DFT (r2SCAN) gives half-Heusler SnCoTa a B_0 of 180 GPa.

HSEsol predicts that chalcopyrite CdGeP2 [I-42d] has a magnetic moment per atom of 0.00 μB/atom.

HSE06, with r²SCAN's spin-orbit correction gives Bi3SbS6 [P21/m] (wavelength: 355, thickness: 2000, diameter: 50, bias: 3, gap: HSE06, bands: semilocal) a computed band gap energy E_g of the photodiode material of 1.50 eV.

DFT (r2SCAN) predicts that Hf2ScN2 [Immm] has a modulus of rigidity of 113 GPa and an elastic modulus of 280 GPa.

DFT (r2SCAN) gives Zr2MoIn [P4/mmm] a 300 K resistivity of 8-nm-wide square nanowires from r2SCAN, corrected for spin-orbit interaction where applicable of 45.1 μΩ-cm, an electron transport relaxation time τ_tr at 300 K (Drude model, r2SCAN, incl. any SOC correction) of 9.2 fs, a phonon-limited electrical resistivity at 77 K from the Ziman formula of 6.11 μΩ-cm, a r²SCAN intraband plasma frequency with spin-orbit coupling correction, if any of 3.89 eV, a phonon-limited TCR at 300 K (r2SCAN, including any SOC correction) of 0.355 % per K and a r2SCAN electrical resistivity anisotropy ratio (max/min, including any SOC correction) of 1.74.

DFT (r2SCAN) predicts that PdCa2Ge3 [P6/mmm] has an E_f of -0.75 eV atom⁻¹.

r²SCAN+rVV10 gives SnGe3 [P-4m2] a width of the spectral range with hyperbolic behavior of 0.00 eV, a chroma C* of 3, a lightness in CIE L*a*b* colour space of 71, an a* (CIE 1976 L*a*b*) of 2, a b* component in CIE L*a*b* color space of -3 and a planar-surface α_s of 56 %.

r²SCAN+U predicts that V13CaO18 [P1] has a B_0 of 130 GPa.

DFT (r2SCAN) gives Ni3Co7 [Amm2] a magnetic moment per atom of 1.51 μB/atom.

hybrid DFT (HSE06) gives pseudowollastonite-type SrGeO3 [C2/c] a computed bandgap energy of 5.32 eV. Measurements on it find a band gap of 5.2 eV (optical transmission).

DFT (r2SCAN) gives Ba2SiTe4 [P21/m] an E_f of -1.29 eV atom⁻¹.

DFT (r2SCAN) gives GaCu2Y3 [P21/m] (spin-paired calculation) an E_f of -0.38 eV atom⁻¹.

DFT (r2SCAN) predicts that Ir2Ti2Pr [I4/mmm] has a cell volume per atom of 19.8 Å^3/atom.

hybrid DFT (HSE06) predicts that Zn4TeSe3 [R3m] has an E_f of -0.79 eV atom⁻¹.

the Boltzmann equation for a metal (r²SCAN, scaled by Ziman's formula, with PBEsol's spin-orbit correction) predicts that Zr2CSb [P63/mmc] has an electrical resistivity due to phonon scattering at 77 K in the Ziman approximation, using r2SCAN with any correction for spin-orbit interaction of 4.21 μΩ-cm.

r²SCAN, quasi-harmonic to first order gives AlTi3C2 MAX phase a mean linear thermal expansion coefficient at 300 K from r2SCAN of 6.49 ×10⁻⁶ K⁻¹, a r²SCAN mean coefficient of linear thermal expansion (CLTE) between 300 and 1000 K of 7.8 ×10⁻⁶ K⁻¹, a mode-averaged Grüneisen parameter at 300 K calculated with the r²SCAN functional of 1.30 and an isochoric temperature derivative of pressure at 300 K from r2SCAN of 3.17 MPa/K. In the lab, it shows a linear thermal expansion coefficient of 9 10⁻⁶/K (312 MAX phase, polycrystal, dilatometry).

DFT (r2SCAN) gives Ni7PtSi8 [P-1] a width of the spectral range with hyperbolic behavior of 0.00 eV, a chroma C* of 4, a lightness in CIE L*a*b* colour space of 75.8, an a* (CIE 1976 L*a*b*) of -3, a b* component in CIE L*a*b* color space of 3 and a smallest eigenvalue of the plasma frequency tensor of 4.04 eV.

DFT (r2SCAN) predicts that Ru2La5 [C2/c] has a mass per unit volume of 7.06 g/cc, a signed distance to the hull of all other phases (positive above) of 6 meV atom⁻¹, a cohesive energy (E_coh) of 4.89 eV atom⁻¹ and a density of states at the Fermi level of 0.95 per eV per atom.

r²SCAN+rVV10 gives Bi7Cs3Se12 [Cm] a mass per unit volume of 6.43 g/cc, a signed distance to the hull of all other phases (positive above) of 3 meV atom⁻¹ and a cohesive energy (E_coh) of 3.12 eV atom⁻¹.

AMSET without the carriers' screening of phonons (r²SCAN's bands fitted to HSE06's, with spin-orbit coupling) gives In2Sr3P4 [Pnnm] a hole mobility at 600 K (AMSET) of 14 cm²/Vs, an AMSET power factor S²σ at optimal hole doping at 600 K of 5.9 μW/(cm K²), a Seebeck coefficient calculated with AMSET at 600 K and a hole concentration of 10¹⁹ cm⁻³ of 363 μV K⁻¹, a peak p-type ZT at 600 K with an assumed lattice thermal conductivity of 0.29, a hole drift mobility along the second-best axis at T = 600 K from AMSET of 11 cm²/Vs and a Fröhlich scattering rate for holes in the pristine material at 600 K of 185.7 per ps.

DFT (r2SCAN) gives Zn2Sr3As4 [C2/m] a B_0 of 51 GPa.

DFT (r2SCAN) gives ErBO3 [C2/c] a cell volume per atom of 10.6 Å^3/atom. In the lab, it shows a volume of 10.79 Å³/atom (293 K, diffraction).

G0W0 with spin-orbit coupling predicts that orthorhombic SnCaO3 has a computed bandgap energy of 4.78 eV. In the lab, it shows a band gap of 4.4 eV (powder, diffuse reflectance).

HSE06, with r²SCAN's spin-orbit correction gives ZrMo2O8 [P-31c] a computed band gap energy E_g of the photodiode material of 4.46 eV.

Ziman's formula (on r²SCAN's electron-phonon coupling, with PBEsol's spin-orbit correction) gives SnCu2Th2 [P4/mbm] (spin-orbit: if heavy) a phonon-limited TCR at 300 K (r2SCAN, including any SOC correction) of 0.343 % per K.

DFT (r2SCAN) predicts that Au3Ta [P4/mmm] has a width of the spectral range with hyperbolic behavior of 0.00 eV, a chroma C* of 14.5, a lightness in CIE L*a*b* colour space of 80, an a* (CIE 1976 L*a*b*) of 0.00, a b* component in CIE L*a*b* color space of 14 and a smallest eigenvalue of the plasma frequency tensor of 5.15 eV.

DFT (r2SCAN) gives PbSrO2 [P21/c] a B_0 of 58 GPa.

r²SCAN, harmonic predicts that Co3MnGe2 [P-3m1] has a minimum optical phonon frequency at q = 0 (r2SCAN, imaginary given as negative) of 154 cm⁻¹, a maximum Γ-point phonon frequency ω_max (r²SCAN, no non-analytic term correction) of 286 cm⁻¹, a softest cell-doubling zone-boundary phonon in r2SCAN (imaginary frequencies given as negative) of 87 cm⁻¹, a largest imaginary phonon frequency (r2SCAN, given as negative, 0 if none) of 0 cm⁻¹, a max. phonon freq. (r2SCAN) of 309 cm⁻¹ and an average phonon frequency (r2SCAN) of 202 cm⁻¹.

DFT (r2SCAN) gives Zr2Y2N3 [C2/m] an E_f of -1.67 eV atom⁻¹.

Boltzmann equation in r²SCAN+rVV10 gives BiLaS3 [P21/m] a Wigner coherence term as a fraction of the total lattice thermal conductivity at 300 K (r2SCAN, Boltzmann transport) of 11.66 %, a r2SCAN+rVV10 anisotropy ratio (max/min) of the lattice thermal conductivity at 300 K of 1.97, a lattice thermal conductivity along the least conductive direction at 300 K (dispersion-corrected r2SCAN) of 1.39 W/m·K, a mean relative phonon linewidth at 300 K (dispersion-corrected r2SCAN) of 3.5 % and a direction-averaged lattice contribution to the thermal conductivity at 300 K from Boltzmann transport theory at the r2SCAN level of 1.99 W/m·K.

r²SCAN+U predicts that Sr2CuAs2O8 [C2/m] has a largest atom-resolved magnetic moment of 0.71 μB, a volume magnetization μ_0M of 0.00 T and an energetic preference for ferromagnetism over the lowest-lying alternative ordering of -10 meV per magnetic atom.

DFT (r2SCAN) predicts that Ca3Ge3V2O12 [Ia-3d] has a cell volume per atom of 11.7 Å^3/atom.